Computed values

r2SCAN+SOC predicts that LiLu2NbO6 [P21/c, monoclinic] has a theoretical minimum direct band gap of 3.938 eV.
PET-OMat-S (machine-learned potential) predicts that Lu2Mn2O3Se2 [I4/mmm] (remark: not the ground state) has an elastic stiffness c44 of 0.46 GPa, a Poisson's ratio (Hill) of 0.410, a polycrystalline longitudinal sound velocity of 3.770 km s⁻¹, a polycrystalline transverse sound velocity of 1.472 km s⁻¹ and an elastic Debye temperature θD of 194.1 K.
PBEsol gives Pd2Pb3 [P63/mmc, hexagonal] a near-Fermi-level density of states (DOS, window half-width ≈ 0.2 eV) of 0.388 states/eV per atom, a Voigt–Reuss–Hill shear modulus of 22.69 GPa, a polycrystalline Young's modulus (Hill) of 62.36 GPa, an elastic stiffness c11 of 103.7 GPa, an elastic stiffness c12 of 68.78 GPa and an elastic stiffness c13 of 71.12 GPa.
HSE06 gives B20 MnGe (+1% biaxial strain in the (111) plane) a near-Fermi-level density of states (DOS, window half-width ≈ 0.2 eV) of 0.453 states/eV per atom, a spin polarisation of the electronic states near the Fermi level of -8.87 % and a largest on-site spin moment of 3.225 μB. Experimentally, MnGe (P213) has an ordered moment of 1.81 μB (for Mn, in a model of a helix of constant moment, at 1.8 K, by neutron diffraction, on a powder).